First-principles data

[PET-OMAD-S (machine-learned potential)] Mo3Al2C (P4132): cell volume per atom = 13.2 Å3/atom
[PBEsol+D3] GeBiTe3 (P-31m): cell volume per atom = 31.4 Å3/atom
[PBEsol] HfTiPd4O12 (C2/m): cell volume per atom = 10.6 Å3/atom
[r²SCAN+D3(BJ)] Hf3ZrTiSe10 (Cm): cell volume per atom = 24.7 Å3/atom
[Stillinger-Weber (force field)] Hg2Zn3Cd5S4Se6 (Cm): cell volume per atom = 25.0 Å3/atom
[PET-MAD-S 1.6+D3(BJ) (machine-learned potential)] Cs3H2F (Immm): cell volume per atom = 29.3 Å3/atom
[PET-OMat-S (machine-learned potential)] CaZnPH (Cmc21): cell volume per atom = 16.9 Å3/atom
[PBEsol] Ga2Sn2Bi (P4/mbm): cell volume per atom = 24.2 Å3/atom
[r2SCAN] La2Pt8Cu2AlGa3 (Pm): cell volume per atom = 17.4 Å3/atom
[PBEsol] TaAsSe (Immm): cell volume per atom = 18.4 Å3/atom
[SevenNet-0 (machine-learned potential)] CaLaPdAu (F-43m): cell volume per atom = 24.9 Å3/atom
[MACE-MPA-0 (machine-learned potential)] LiSr4Ta2NbO12 (I4/mmm): cell volume per atom = 13.5 Å3/atom
[rev-vdW-DF2] Sb2Ga2STe4Se (Cm): cell volume per atom = 28.0 Å3/atom
[HSE06] LaIr2 (Fd-3m): cell volume per atom = 18.8 Å3/atom [measured: volume 18.92 Å³/atom (diffraction)]
[MACE-MPA-0 (machine-learned potential)] BaPdZn2 (Cmcm): cell volume per atom = 24.3 Å3/atom
[r2SCAN] LaGa2Si2 (P-3m1): cell volume per atom = 21.8 Å3/atom
[r2SCAN] Sb6S2Te7 (C2/m): cell volume per atom = 32.6 Å3/atom
[PET-OMat-S (machine-learned potential)] SrRu2Ge2 (I4/mmm): cell volume per atom = 19.8 Å3/atom
[Stillinger-Weber (force field)] Zn3STe2 (Cc): cell volume per atom = 25.4 Å3/atom
[HSE06] Na2PbGeCl6 (R3): cell volume per atom = 30.0 Å3/atom
[PET-OMat-S (machine-learned potential)] Co2PtNi6 (C2/m): cell volume per atom = 11.4 Å3/atom
[HSE06] Cd2SeTe (Pmc21): cell volume per atom = 32.1 Å3/atom
[HSE06] ZrWTa2C4 (P-1): cell volume per atom = 11.2 Å3/atom
[r2SCAN] Rb2HOCl (P21/m): cell volume per atom = 24.1 Å3/atom